Simulation summary

Cs2GeCl6 (space group Fm-3m)
functional: DFT-r2SCAN
ε_s: 5

HfZr2SiO8 (space group No. 121)
functional: DFT-r2SCAN
conduction-band effective mass: 1.51 m_0

Ca2YGa3 (space group No. 123)
functional: DFT-PBEsol
remark: doubtful
c-axis Drude plasma frequency: 3.793 eV

AuGa (space group No. 11)
functional: PET-MAD-S 1.6 (machine-learned potential)
remark: doubtful
volume: 18 Å³ per atom
experiment: AuGa (Pnma): volume 17.14 Å³/atom (diffraction)

Bi2Se3 (space group No. 11), -1.5% biaxial strain in the (100) plane
functional: DFT-PBEsol
volume: 30 Å³ per atom
experiment: unstrained Bi2Se3 (R-3m): volume 28.38 Å³/atom (diffraction)

Ba3SrTa2O9 (space group No. 164), +2.4% biaxial strain in the (10-10) plane
functional: DFT-HSE06
theoretical band gap E_g: 5.0 eV

In4GaPSb4 (space group R3m)
functional: DFT-PBEsol
wavenumber of the lowest-lying optical phonon at the Brillouin zone centre (negative if imaginary): 26.01 1/cm

AsTeBr (space group No. 186), on the lattice of AsSeBr
functional: DD-PBE0
theoretical band gap E_g: 0.8 eV

FrCdCl3 (space group No. 221)
functional: LDA+SOC
formation energy: -1.6 eV atom⁻¹

W2CrS4Se2 (space group No. 156)
functional: DFT-HSE06
remark: doubtful: it includes the strain energy of another functional's geometry
formation energy: -0.6 eV atom⁻¹

HgGa2Se2Te2 (space group C2)
functional: PET-OMat-S (machine-learned potential)
remark: without LO-TO splitting
top zone-centre optical mode: 225 1/cm

SiO2 (space group No. 155), at 20 GPa
functional: DFT-HSE06
lattice parameter along the a axis: 6.834 angstrom
lattice parameter c: 8.007 angstrom
calculated density: 2.773 g/cc
mean nearest-neighbour distance: 1.581 angstrom
smallest first-neighbour distance of oxygen: 1.576 angstrom
longest O bond length in the first coordination shell: 1.589 angstrom
experiment: SiO2 (amorphous, fused quartz) at ambient pressure: density 2200 kg/m³ (298 K)